We ran r2SCAN+rVV10 on HfSn2SiO8 (space group Cmm2) and found that its hole conductivity effective mass (directional harmonic mean) is 1.656 mₑ. When NaCl-type silver monoiodide is calculated with DFT-PBE, the volume per atom is 29.1 A^3/atom. Measurements on AgI (P6mm) find a volume of 34.45 Å³/atom (diffraction). We ran DFT-PBEsol on PbSi2CGe2 (space group P3m1) (remark: doubtful: the cells may differ in a second way, such as a distortion that only some of them made, so their differences needn't come from the stated change) and found that its electronic density of states near the Fermi level (within about 0.2 eV) is 0.325 states/eV per atom. When Fe3Ni3AsP2 (space group Pm) is calculated with MACE-MPA-0 (machine-learned potential), the bulk modulus is 164 GPa. When InGaSb2 (space group R-3m) is calculated with DFT-PBEsol, the electronic density of states near the Fermi level (within about 0.2 eV) is 0.569 states/eV per atom, the Fermi-surface average of v_F is 9.116 10⁵ m/s, the Hill-averaged shear modulus G_H is 15.89 GPa, the VRH Young's modulus is 43.81 GPa, the C11 is 81.47 GPa and the C12 is 40.90 GPa. When fluorite-type CoSi2 (space group Fm-3m) is calculated with DFT (r2SCAN), the volume per atom is 12.6 A^3/atom. When it is measured, the volume is 12.87 Å³/atom (diffraction). When ScGaN2 (space group R-3m) (on the lattice of ScAlN2) is calculated with mBJ, the theoretical direct band gap is 3.665 eV. When MnCo6Pt (space group P4/mmm) (-1% uniaxial strain along [110]) is calculated with PET-OMat-S (machine-learned potential), the volume per atom is 11.6 A^3/atom. We ran DFT (LDA) on ScB3N4 (space group Imm2) and found that its volume per atom is 9.9 A^3/atom. We ran DFT-PBE on Y5Mn4Rh11B4 (space group P4/mmm) and found that its lattice parameter along the a axis is 4.163 Å and its cell length c is 20.83 Å. We ran HSE06@PBE on Li2PbHfSe4 (space group Pmm2) (at 2 GPa) and found that its theoretical direct band gap is 1.162 eV. When MoPN3 (space group Amm2) is calculated with DFT (LDA) (remark: doubtful), the electronic density of states near the Fermi level (within about 0.2 eV) is 0.185 states/eV per atom.